Crystal; Symmetry; System; Theory; Remark; Atomic volume [Å^3/atom]; experiment
C4H4FN3O; P21/c; at 4 GPa; HSE06+D3; -; 8.0; C4H4FN3O (P21/c) at ambient pressure: volume 9.46 Å³/atom (150 K, diffraction)
tetragonal Al1 Ir6 Zr1; P4/mmm, no. 123; -1% uniaxial strain along [001]; HSE06 hybrid DFT; -; 14.6; -
rhombohedral perovskite LaGaO3; -; -; HSE06 hybrid DFT; -; 11.8; volume 11.91 Å³/atom (diffraction)
CuAuInAlTe4; I-4; -; HSE06 hybrid DFT; -; 30.2; -
Ru2AgCu4; R3m; +2.25% biaxial strain in the (0001) plane; PET-OMAD-S (machine-learned potential); -; 13.2; -
stannite-type Cu2CdSnTe4; -; -; GGA-PBEsol; -; 29.5; -
monoclinic Al4 In1 N12 Sc6 Y1; Cm, no. 8; -; r2SCAN meta-GGA; -; 13.4; -
hexagonal Al3 Cu1 Ti2; P63/mmc, no. 194; -; r2SCAN meta-GGA; doubtful; 15.1; -